{"compound": "2H-MoSe2", "space_group": "P63/mmc, no. 194", "method": "HSE06", "lattice constant a [Å]": 3.282, "unit-cell parameter c [Å]": 14.598, "expt.": "a = 3.29 Å"}
{"compound": "Tl6SI4", "space_group": "P4/mnc, no. 128", "method": "PBE", "lattice constant a [Å]": 9.560, "unit-cell parameter c [Å]": 9.957, "expt.": "a = 9.176, c = 9.588 Å (293 K, diffraction)"}
{"compound": "sodalite-type WAl6Ca4O16", "space_group": "I-43m, no. 217", "method": "RPBE", "single-crystal elastic constant C33 [GPa]": 103, "single-crystal elastic constant C44 [GPa]": 51.0, "single-crystal elastic constant C66 [GPa]": 51.0}
{"compound": "cubic SiB6", "method": "RPBE", "volume per atom [Å³ per atom]": 10, "expt.": "volume = 10.06 Å³/atom (diffraction)"}
{"compound": "Ni5Pr", "space_group": "P6/mmm, no. 191", "method": "PBE+D3", "longitudinal acoustic velocity (vL) [km/s]": 5.32, "transverse sound velocity vt [km/s]": 2.85, "Debye temperature θD [K]": 394, "expt.": "Debye temperature = 230 K (hexagonal)"}
{"compound": "WOCl4", "space_group": "I4", "method": "r2SCAN", "computed Eg^dir [eV]": 2.33}
{"compound": "Ca4GdO10B3", "space_group": "Cm, no. 8", "method": "B3LYP", "remark": "in its own antiferromagnetic order", "magnetic moment [μB/atom]": 0.0}
{"compound": "WAl4", "space_group": "Cm", "method": "revTPSS", "volume per atom [Å³ per atom]": 16}
{"compound": "rock-salt CrN", "space_group": "Fm-3m", "method": "PBE0", "computed Eg^dir [eV]": 2.54}
{"compound": "pyrite FeS2", "space_group": "Pa-3", "method": "PBEsol", "magnetic moment [μB/atom]": 0.0}
{"compound": "rhodochrosite (MnCO3)", "space_group": "R-3c", "method": "r2SCAN+D3", "remark": "D3 may have made this false", "spin contribution to the Mn magnetic moment [μB]": 4.25, "expt.": "ordered moment = 5 μB (calcite, for Mn)"}
{"compound": "ilmenite NiTiO3", "space_group": "R-3", "method": "revPBE", "formation enthalpy [eV per atom]": -1.9, "expt.": "formation enthalpy = -1202.4 kJ/mol (298 K)"}
{"compound": "AlH3", "space_group": "R-3c", "method": "PBEsol", "formation enthalpy [eV per atom]": 0.0, "expt.": "formation enthalpy = -0.0295 eV per atom (by calorimetry)"}
{"compound": "H-phase Ti2CS", "method": "BEEF-vdW", "shear modulus (isotropic average) [GPa]": 132, "isotropic Young's modulus [GPa]": 318, "orientation-averaged Poisson's ratio": 0.200, "single-crystal elastic constant C11 [GPa]": 326, "single-crystal elastic constant C12 [GPa]": 93.5, "single-crystal elastic constant C13 [GPa]": 99.3, "expt.": "shear modulus = 125 GPa (hexagonal 211 MAX phase, ceramic, 300 K, ultrasonic echo-pulse), Young's modulus = 290 GPa (hexagonal 211 MAX phase, ceramic, 300 K, ultrasonic echo-pulse), Poisson's ratio = 0.16 (ultrasonic pulse-echo sound velocities)"}
{"compound": "wolframite-type WMgO4", "space_group": "P2/c, no. 13", "system": "with r2SCAN cell and atomic positions", "method": "HSE06", "computed Eg^dir [eV]": 4.94, "expt.": "band gap = 4.06 eV (wolframite, monoclinic)"}
{"compound": "Sn2P2S6", "space_group": "Pc, no. 7", "system": "with r2SCAN cell and atomic positions", "method": "G₀W₀@HSE06", "computed Eg^dir [eV]": 3.51}
{"compound": "ReO3-type ScF3", "method": "r2SCAN0", "ion-clamped dielectric constant": 1.96}
{"compound": "ZnBr2", "space_group": "I41/acd, no. 142", "method": "vdW-DF2", "volume per atom [Å³ per atom]": 32, "expt.": "volume = 29.42 Å³/atom (diffraction)"}
{"compound": "CrNaSi2O6", "space_group": "C2/c, no. 15", "method": "r2SCAN+D3", "B0 [GPa]": 135, "expt.": "bulk modulus = 127.5 GPa (single crystal, single-crystal X-ray P-V data to 9.28 GPa)"}
{"compound": "B2 CsCl", "method": "rev-vdW-DF2", "single-crystal elastic constant C33 [GPa]": 38.0, "single-crystal elastic constant C44 [GPa]": 10.3, "single-crystal elastic constant C66 [GPa]": 10.3, "expt.": "C44 = 8.04 GPa (CsCl type, single crystal, 298 K, adiabatic)"}
{"compound": "wakefieldite (VCeO4)", "method": "r2SCAN+U", "formation enthalpy [eV per atom]": -3.2}
{"compound": "ThOSe", "space_group": "P4/nmm, no. 129", "method": "PBEsol", "computed Eg^dir [eV]": 0.59, "expt.": "band gap = 1.65 eV (single crystal, single-crystal optical absorption)"}
{"compound": "pyrite-type RhSe2", "space_group": "Pa-3, no. 205", "method": "r2SCAN+D4", "formation enthalpy [eV per atom]": -0.5}
{"compound": "C15 Fe2Zr", "method": "r2SCAN, at 300 K with vibrations", "volume per atom [Å³ per atom]": 15, "expt.": "volume = 14.83 Å³/atom (diffraction)"}